Simulation summary

- tetragonal ReRh₅Ni₂ [No. 139], external pressure of 4 GPa: DFT-PBEsol lattice constant a 3.769 Å, lattice constant c 14.34 Å, density 13.34 g/cm³, mean distance to the nearest neighbour 2.567 Å, shortest distance from Re to its first shell of neighbours 2.632 Å, longest distance from Re to its first shell of neighbours 2.665 Å
- rhombohedral Rb₂MoWCl₁₂ [No. 166], biaxially strained by +4.5% in the (0001) plane: DFT (r2SCAN) spin polarisation near the Fermi level 89.39 %, largest spin moment on one atom 1.213 μB
- monoclinic TlInSn₂Bi₂ [No. 8]: mBEEF (remark: doubtful: it includes the strain energy of another functional's geometry) formation energy 0.11 eV/atom
- orthorhombic Cs₂PbTe₂ [No. 72]: GW (G0W0 from r2SCAN) theoretical band gap 2.60 eV
- monoclinic InAlGe₂O₇ [No. 12]: DFT-PBEsol formation energy -2.03 eV/atom
- monoclinic Ni₃CoSn₃ [No. 8]: hybrid DFT (HSE06) (remark: doubtful: it includes the strain energy of another functional's geometry) formation energy -0.10 eV/atom
- C6H8O5 [P2/c], at 4 GPa: HSE06+D3 lattice constant a 12.94 Å, lattice constant b 3.303 Å, lattice constant c 16.37 Å, density 1.948 g/cm³, mean distance to the nearest neighbour 1.089 Å, shortest distance from C to its first shell of neighbours 1.077 Å; vs experimental value: C6H8O5 (P2/c): a = 13.487 Å (single crystal, 203 K, single-crystal X-ray diffraction, on the paper's own axes)
- tetragonal CaAuLi₃ [No. 107]: DFT (r2SCAN) density of states within about 0.2 eV of the Fermi level 0.485 states/eV per atom, shear modulus (Hill average) 10.24 GPa, Young's modulus (Hill average) 26.61 GPa, elastic constant C11 39.69 GPa, elastic constant C12 22.28 GPa, elastic constant C13 14.49 GPa